Simulation summary

formula	space group	system	functional	remark	result	experiment
LiAg3O2	R-3m	-	PBE	-	average volume per atom 16.7 A^3/atom	LiAg3O2 (Ibam): volume = 14.10 Å³/atom (diffraction)
GeSiO<sub>4</sub>(100) surface	Cmmm	thickness t = 9.1 Å	HSE06@PBE	-	calculated smallest direct gap 4.467 eV	-
Zr<sub>2</sub>VN<sub>3</sub>	P-3m1	-	PBE	doubtful	density of electronic states g(E) within roughly 0.4 eV on either side of the Fermi level 0.531 states/eV per atom	-
Pt2Ni2GeSi3	P4mm	Co substituting for Si (next to 4 Ge, 5 Ni and 1 Pt), under -2% of biaxial strain in the (001) plane, 1 in 12	PBE	-	density of electronic states g(E) within roughly 0.4 eV on either side of the Fermi level 0.308 states/eV per atom; spin polarization near the Fermi level -23.51 %; M<sub>tot</sub> per cell 1.791 Bohr magnetons; max. atomic spin moment m<sub>s</sub> 1.462 Bohr magnetons	-
CoNiGeSi	Pmc21	-	MACE-MPA-0 (machine-learned potential)	-	K<sub>0</sub> 159 GPa	-
tungsten disulfide	-	neutral S vacancy (V<sub>S</sub>) in a sheet, 36-atom cell, W-rich growth conditions	PBEsol	doubtful: it includes the strain energy of another functional's geometry	defect formation enthalpy ΔH<sub>f</sub> 1.96 eV	-
HfTiSi<sub>4</sub>	P2<sub>1</sub>/m	neutral Si vacancy (V<sub>Si</sub>) (site 2 of 4), supercell of 24 atoms	PBEsol	-	density of electronic states g(E) within roughly 0.4 eV on either side of the Fermi level 0.313 states/eV per atom	-
NbWGe<sub>2</sub>Si<sub>2</sub>(010) surface	Amm2	thickness t = 7.0 Å	PBE	-	WF 4.29 eV	-